Simulation summary

orthorhombic FePSe in Immm, #71 (on the lattice of TiPSe) was studied in r2SCAN, where its density of states within about 0.2 eV of the Fermi level equals 0.648 states/eV per atom, its spin polarisation near the Fermi level equals -10.91 % and its largest spin moment on one atom equals 2.790 μB.
MoPt4Ni3 in I4/mmm was studied in PET-OMat-S (machine-learned potential), where its elastic constant C44 equals 109.9 GPa, its Poisson's ratio (Hill average) equals 0.325, its longitudinal speed of sound in a polycrystal equals 4.680 km/s, its transverse speed of sound in a polycrystal equals 2.385 km/s and its elastic Debye temperature equals 331.4 K.
Within mBJ, SrSbO3 in C2/m is found to have an onset of strong absorption (10 per μm) of 2.408 eV, a reflectance at 589 nm of 20.54 %, a refractive index at 589 nm of 2.658, an extinction coefficient at 589 nm of 0.004, a refractive index at 193 nm of 1.987 and an extinction coefficient at 193 nm of 0.484.
rhombohedral ordered Mg0.4Hg0.4Zn0.2Se in R3m, #160 was studied in r2SCAN, where its volume equals 26.9 Å³/atom.
Within rVV10, C8H24Cl2AuN4O8 in P-1 is found to have a formation energy of -0.18 eV/atom.
Within PBEsol, tetragonal Mg3BN3 in P4/mmm, #123 (+0.75% biaxial strain in the (100) plane) is found to have a volume of 10.8 Å³/atom. Measurements on unstrained Mg3BN3 (P63/mmc) find a volume of 12.46 Å³/atom (diffraction).
Within r2SCAN, triclinic ordered ZnTe0.25S0.25Se0.5 in P1, #1 is found to have a hole mass (harmonic mean over directions) of 0.324 m_e and an energy relative to the Pm order with 62% unlike pairs of -4.094 meV/atom.
Within r2SCAN, rhombohedral MgY2SiSe6 in R-3, #148 is found to have a mean electron effective mass of 0.34 m_e.
rhombohedral ordered Mg0.25Zn0.75Se0.25Te0.75 in R3m, #160 was studied in HSE06, where its computed band gap equals 2.38 eV.
Within r2SCAN+SOC, tetragonal RhNiCu3Al5 in P4mm, #99 (+2% biaxial strain in the (100) plane, other dimensions held) is found to have a computed band gap of 0.00 eV.
MgIr2Sn2 in Pmmn was studied in PBEsol, where its computed band gap equals 0.00 eV.
Within HSE12, hexagonal La5ZnPb3 in P63/mcm, #193 is found to have a density of states within about 0.4 eV of the Fermi level of 0.755 states/eV per atom.
monoclinic KAuCdS2 in P2/c, #13 (+0.5% uniaxial strain along [100]) was studied in r2SCANh, where its computed smallest direct gap equals 3.380 eV.
K2LaSbTe3S in Pm was studied in HSE06, where its formation energy equals -1.20 eV/atom.
monoclinic AgTe2O5 in C2/c, #15 (+1.6% biaxial strain in the (001) plane) was studied in rev-vdW-DF2, where its density of states within about 0.4 eV of the Fermi level equals 0.256 states/eV per atom, its energy relative to the unstrained cell equals 2.248 meV/atom and its mean in-plane stress, positive in tension equals 1.602 GPa.
In5AlP5As in P3m1 (on the lattice of In5AlP5Sb) was studied in GW (G0W0@r2SCAN), where its computed smallest direct gap equals 0.947 eV.